First-principles data

At the r2SCAN meta-GGA level, rhombohedral ordered Zr0.5Ti0.5C (R-3m, rhombohedral) shows a volume per atom of 11.6 Å^3/atom.

At the r2SCAN meta-GGA level, orthorhombic Ti3Co5 intermetallic (Cmmm, orthorhombic) shows a volume per atom of 12.6 Å^3/atom.

At the r2SCAN+rVV10 level, monoclinic MgCu2SiSeS3 (Cm, monoclinic) shows an E_form of -0.79 eV per atom.

Experimentally, Bi2LaO4Cl (P21/c) has a band gap of 2.79 eV (powder, optical absorption edge). At the DD-r2SCANH with spin-orbit coupling level, tetragonal Bi2LaO4Cl (P4/mmm, tetragonal) shows a calculated energy band gap of 2.61 eV.

According to derived from DFT (r2SCAN), monoclinic Zn2Sb2O7 (C2/c, monoclinic) has an E_g (r2SCAN starting point of G0W0) of 2.32 eV.

At the r2SCAN meta-GGA level, Heusler AlHfCu2 (Fm-3m, cubic) shows a magnetization M of 0.00 μB per atom.

According to r2SCAN meta-GGA, cubic SiF4 (I-43m, cubic) has an elastic shear modulus of 4 GPa and a Young's modulus of 10 GPa.

According to r2SCAN meta-GGA, monoclinic titanium molybdenum carbide (Ti4MoC5) (C2/m, monoclinic) has a magnetization M of 0.00 μB per atom.

When MoF3 (R-3c) is measured, the ordered moment is 3 μB (rhombohedral VF3 type, for Mo, approximate, neutron diffraction). At the HSE06 hybrid DFT level, rhombohedral molybdenum fluoride (MoF3) (R-3c, rhombohedral) shows a max. atomic moment of 1.71 μ_B and a saturation magnetic polarisation J_s of 0.00 T.

According to r2SCAN meta-GGA, the (111) surface of Co2GeP (P21/c) (no spin) has a specific surface energy of 1.86 J/m2.

At the r2SCAN+rVV10 level, the (100) facet of orthorhombic indium aluminum antimonide (In2AlSb3) (Imm2, orthorhombic) shows a specific surface energy of 0.61 J/m2.

At the r2SCAN+rVV10 level, the (110) facet of tetragonal sodium zinc gallium selenide (NaZn2GaSe4) (I-42m, tetragonal) shows a specific surface energy of 0.47 J/m2.

According to r2SCAN meta-GGA, U3O8(OH)2 (P-1) has a volumetric mass density of 6.72 g/cm3, a decomposition energy ΔE_d (compound minus competing phases) of 0 meV atom⁻¹ and a cohesive energy of 6.10 eV per atom.

At the r2SCAN+U level, monoclinic lead titanium oxide (Pb8Ti8O23) (Pm, monoclinic) shows an incompressibility of 63 GPa.

According to r2SCAN meta-GGA, tetragonal ordered Mg0.5Zn0.5Se (I-42d, tetragonal) has a magnetization M of 0.00 μB per atom.

In the lab, HfN (Fm-3m) shows a band gap of 0 eV (a metal, no gap). At the GGA-PBEsol level, rock-salt HfN (compare: structure) shows a PBEsol band gap of 0.00 eV.